DFT results

According to HSE06 hybrid DFT, ScY2Na3O6 in C2/m has a calculated energy gap of 6.05 eV.
According to HSE06 hybrid DFT, C2H7FeO8P in P21/c has a calculated energy gap of 4.07 eV.
At the GW (G0W0@r²SCAN) level, BaS3 in P-421m shows a calculated energy gap of 3.03 eV. Experiment gives BaS3 (P-421m) a band gap of 2.51 eV (nanostructure, diffuse reflectance).
According to HSE06 hybrid DFT, Au2BaGeSeS3 in P1 has a calculated energy gap of 1.49 eV.
At the HSE06 hybrid DFT level, Pd2BaSb2 in P4/nmm shows a calculated energy gap of 0.00 eV.
According to r²SCAN+rVV10, ScZnCsS3 in Cmcm has a calculated energy gap of 2.42 eV.
According to HSE06 hybrid DFT, InBa2SbAs in P21/m has a calculated energy gap of 0.00 eV.
At the HSE06 hybrid DFT level, SnK2F8 in C2/m shows a calculated energy gap of 6.15 eV.
At the r2SCAN meta-GGA level, Ag2PtSr6 in P21/c shows a calculated energy gap of 0.00 eV.
At the HSE06 hybrid DFT level, MgTlRbF6 in Imma shows a calculated energy gap of 5.03 eV.
According to HSE06 hybrid DFT, Pu(NO2)3 in R3m has a calculated energy gap of 3.14 eV.
At the r²SCAN+U level, Ca2MgMn2O8·2H2O in P-1 shows a calculated energy gap of 2.25 eV.
According to HSE06 hybrid DFT, Pu2NpLi3Te6 in C2/m has a calculated energy gap of 1.03 eV.
At the HSE06 hybrid DFT level, NiLuCsO3 in Cmcm shows a calculated energy gap of 3.49 eV.
According to HSE06 hybrid DFT, HgCu2GeSe2S2 in C2 has a calculated energy gap of 0.76 eV.
At the HSE06 hybrid DFT level, MgGa2O4 in Cm shows a calculated energy gap of 4.46 eV.
According to HSE06 hybrid DFT, InHgBr in P4/nmm has a calculated energy gap of 0.00 eV.
At the HSE06 hybrid DFT level, CrTe3 in P-1 shows a calculated energy gap of 0.07 eV. Experimentally, CrTe3 (P21/c) has a band gap of 0.9 eV (monolayer, film, approximate, MBE-grown).
At the HSE06 hybrid DFT level, C6H24Br2N4O2 in P21/c shows a calculated energy gap of 6.03 eV.
According to r²SCAN+rVV10, AlNaCs2Cl6 in Fm-3m has a calculated energy gap of 4.88 eV.
At the HSE06 hybrid DFT level, Am2TlI6 in P-31m shows a calculated energy gap of 0.00 eV.
At the HSE06 hybrid DFT level, NiMgP4O12 in C2/c shows a calculated energy gap of 6.10 eV.
At the r²SCAN+rVV10 level, ordered TlSe0.5S0.5 in Fmmm shows a calculated energy gap of 0.30 eV.
According to HSE06 hybrid DFT, FeKF4 in Cmcm has a calculated energy gap of 4.93 eV.
According to r2SCAN meta-GGA, SnAg3Y3S8 in R-3m has a calculated energy gap of 0.44 eV.
According to HSE06 hybrid DFT, MnTeSe in P3m1 has a calculated energy gap of 0.00 eV.
According to HSE06 hybrid DFT, UMgNa2Te4 in P2/m has a calculated energy gap of 1.60 eV.
At the r2SCAN meta-GGA level, MgPd2Sn2 in Pmmn shows a calculated energy gap of 0.00 eV.
According to r²SCAN+rVV10, GeO in Pmn21 has a calculated energy gap of 1.23 eV.
According to HSE06 hybrid DFT, NaAlGeSe3 in P21/m has a calculated energy gap of 1.59 eV.
At the r2SCAN meta-GGA level, Mn4AgS8 in F-43m shows a calculated energy gap of 0.00 eV.
According to r²SCAN+rVV10, Nb2TaS6 in C2/m has a calculated energy gap of 0.00 eV.